Computed values

We ran r2SCAN meta-GGA on Pb_In in Ta4InC3 in P63/mmc, hexagonal (dopant: Pb, 25%) and found that its a is 3.159 Å, its lattice constant c is 24.89 Å, its average distance from the dopant site to its 12 nearest neighbors is 3.129 Å and its ΔV/V (per-atom volumes) is 0.582 %.
We ran r2SCAN meta-GGA on CoNi3Cu2Al6 in Amm2, orthorhombic and found that its a is 2.861 Å, its b is 5.841 Å and its lattice constant c is 17.25 Å.
When U2Pd2In in P4/mbm is calculated with DFT (PBEsol), the a is 7.463 Å, the lattice constant c is 3.771 Å, the density ρ is 12.71 g/cc, the average nearest-neighbor distance ⟨d_NN⟩ is 2.841 Å and the minimum distance between any two atoms is 2.826 Å. In experiments on U2Pd2In (P4/mbm), a = 7.637, c = 3.752 Å (tetragonal U3Si2-type, single crystal, diffraction).
When Rb3MoSe4 in I-43m is calculated with r2SCAN meta-GGA, the a is 8.291 Å, the density ρ is 3.894 g/cc, the average nearest-neighbor distance ⟨d_NN⟩ is 2.755 Å and the average distance from Rb to its 4 nearest neighbors is 3.385 Å.
We ran r2SCAN meta-GGA on Ag_Pd in SrPd4In6 in I-42m, tetragonal (site fraction 1/12) and found that its a is 7.058 Å, its lattice constant c is 10.01 Å, its average distance from the dopant site to its 8 nearest neighbors is 2.856 Å and its ΔV/V (per-atom volumes) is 0.624 %.
We ran r2SCAN meta-GGA on Sn_Pb in Pb2TiNbO6 in P4/mmm, tetragonal (site fraction 1/8) and found that its a is 4.009 Å, its lattice constant c is 7.996 Å, its average distance from the dopant site to its 12 nearest neighbors is 2.846 Å and its ΔV/V (per-atom volumes) is 0.332 %.
We ran r2SCAN meta-GGA on Hf4Zr3Ti in Pmn21 and found that its a is 10.08 Å, its b is 6.373 Å and its lattice constant c is 5.525 Å.
When Rb2ScAgF6 in R-3, rhombohedral is calculated with r2SCAN meta-GGA, the a is 6.265 Å and the lattice constant c is 15.05 Å.
When Sb_S in Sc2CS in P63/mmc, hexagonal (site fraction 1/8) is calculated with r2SCAN meta-GGA, the a is 3.460 Å, the lattice constant c is 12.13 Å, the average distance from the dopant site to its 6 nearest neighbors is 2.791 Å and the ΔV/V (per-atom volumes) is 2.438 %.
We ran r2SCAN meta-GGA on Hf substituting for Sc in C15 ScAl2 in Fd-3m (1 in 8) and found that its a is 7.536 Å, its average distance from the dopant site to its 16 nearest neighbors is 3.142 Å and its ΔV/V (per-atom volumes) is -0.772 %.
We ran r2SCAN meta-GGA on O substituting for N in InGa3N2As2 in Cmm2 (1 in 8) and found that its a is 7.492 Å, its b is 7.453 Å, its lattice constant c is 5.123 Å and its ΔV/V (per-atom volumes) is 1.745 %.
When ordered CoGe0.625Si0.375 in R3, rhombohedral is calculated with r2SCAN meta-GGA, the a is 6.359 Å and the lattice constant c is 15.67 Å.
We ran r2SCAN meta-GGA on BaAgF6 in R-3m and found that its a is 7.524 Å, its lattice constant c is 7.186 Å, its density ρ is 5.078 g/cc, its average nearest-neighbor distance ⟨d_NN⟩ is 2.088 Å and its minimum distance between any two atoms is 1.986 Å.
We ran r2SCAN meta-GGA on Si substituting for P (site 6 of 6) in GaAl4B3P8 in Cm (6.25% Si) and found that its a is 12.71 Å, its b is 7.239 Å, its lattice constant c is 6.268 Å, its average distance from the dopant site to its 4 nearest neighbors is 2.239 Å and its ΔV/V (per-atom volumes) is 0.222 %.
We ran r2SCAN meta-GGA on NaBi3O4Br2 in Amm2 and found that its a is 5.562 Å, its b is 5.571 Å and its lattice constant c is 12.69 Å.
We ran HSE06+D3 on Zn2Cl3Br in Pmm2 and found that its a is 3.732 Å, its b is 3.779 Å and its lattice constant c is 11.18 Å.
We ran r2SCAN meta-GGA on Y4RuIr in C2/c and found that its a is 8.969 Å, its b is 12.96 Å and its lattice constant c is 6.344 Å.
We ran DFT (PBEsol) on a (010) slab of TiRu3Al2 (thickness ≈ 13 Å, indexed as {110} in the underlying cubic cell) and found that its a is 3.020 Å, its b is 4.230 Å, its average nearest-neighbor distance ⟨d_NN⟩ is 2.565 Å and its thickness d from the bottommost to the topmost atom is 10.51 Å.
We ran r2SCAN meta-GGA on Ge_W in SrWO4 in C2/c, monoclinic (site fraction 1/4) and found that its a is 7.669 Å, its b is 11.92 Å, its lattice constant c is 5.419 Å, its average distance from the dopant site to its 4 nearest neighbors is 1.770 Å and its ΔV/V (per-atom volumes) is -0.684 %.
When Se_As in In5GaAs2Sb4 in P1, triclinic (site fraction 1/6) is calculated with r2SCAN meta-GGA, the a is 6.319 Å, the b is 7.746 Å, the lattice constant c is 9.065 Å, the average distance from the dopant site to its 4 nearest neighbors is 2.750 Å and the ΔV/V (per-atom volumes) is 0.891 %.
When Na_Mg in MgCN2 in R-3m, rhombohedral (site fraction 1/16) is calculated with r2SCAN meta-GGA, the a is 3.274 Å, the lattice constant c is 14.19 Å, the average distance from the dopant site to its 6 nearest neighbors is 2.395 Å and the ΔV/V (per-atom volumes) is 1.118 %.
We ran r2SCAN meta-GGA on Br substituting for Te (site 1 of 3) in Ba2AlTe4 in P21/m (1 in 16) and found that its a is 8.063 Å, its b is 6.999 Å, its lattice constant c is 9.832 Å, its ⟨d_NN⟩ at the dopant site is 2.464 Å and its ΔV/V (per-atom volumes) is 1.063 %.
When NiPt in C2/m, monoclinic is calculated with DFT (PBEsol), the a is 8.780 Å, the b is 2.686 Å, the lattice constant c is 4.464 Å, the density ρ is 16.37 g/cc, the average nearest-neighbor distance ⟨d_NN⟩ is 2.560 Å and the average distance from Ni to its 12 nearest neighbors is 2.622 Å.
When an ultrathin sheet of Ta2Te3 is calculated with r2SCAN meta-GGA, the a is 3.488 Å, the b is 20.60 Å and the thickness d from the bottommost to the topmost atom is 4.855 Å.